Simulation summary

- CsKPb2As2 [No. 156]: DFT-LDA calculated smallest direct gap 0.699 eV
- Sn4H8N2S2 [No. 15]: rVV10 calculated smallest direct gap 1.285 eV
- Pb3Cd2Se5 [R-3m]: mBEEF calculated smallest direct gap 0.914 eV
- CI5NS2 [No. 2]: CAM-B3LYP calculated smallest direct gap 5.687 eV
- Mg8SSe7 [P3m1]: PBE0 calculated smallest direct gap 4.394 eV
- Cd7HgS7Se [No. 160], +1% uniaxial strain along [0001]: HSE06 hybrid DFT calculated smallest direct gap 1.075 eV
- Mg4SnTe4Se [Cm]: DFT-LDA calculated smallest direct gap 1.546 eV
- davemaoite (CaSiO3) [No. 221], -3% uniaxial strain along [001]: r2SCAN meta-GGA calculated smallest direct gap 6.053 eV
- wurtzite-stannite Cu2ZnSnS4, -2.4% biaxial strain in the (010) plane: HSE06 hybrid DFT calculated smallest direct gap 1.477 eV, energy relative to the unstrained cell 9.585 meV/atom, mean in-plane stress, positive in tension -3.134 GPa
- C7H8N4Te [P21]: HISS calculated smallest direct gap 2.698 eV
- orthorhombic GeSe, +1.5% uniaxial strain along [010], other dimensions held: DFT-LDA calculated smallest direct gap 0.904 eV [experimental value: unstrained GeSe (Pnma): smallest direct gap = 1.15 eV (single crystal, room-temperature absorption)]
- C22H14N2 [P21/c]: HSE06+D3(BJ) calculated smallest direct gap 2.880 eV
- rock-salt GaN [Fm-3m], +1.5% biaxial strain in the (110) plane, other dimensions held: HSE06 hybrid DFT calculated smallest direct gap 3.728 eV, energy relative to the unstrained cell 7.967 meV/atom, mean in-plane stress, positive in tension 8.868 GPa [experimental value: unstrained GaN (hexagonal, P63mc): band gap = 3.4 eV]
- ZrPtS4 [No. 10], +1% uniaxial strain along [001]: GW (G0W0 from HSE06) calculated smallest direct gap 2.123 eV
- C10H10Fe [P21/c], at 4 GPa: r2SCAN+D3(BJ) calculated smallest direct gap 3.114 eV
- CO2 [I-42d]: r2SCAN meta-GGA calculated smallest direct gap 8.973 eV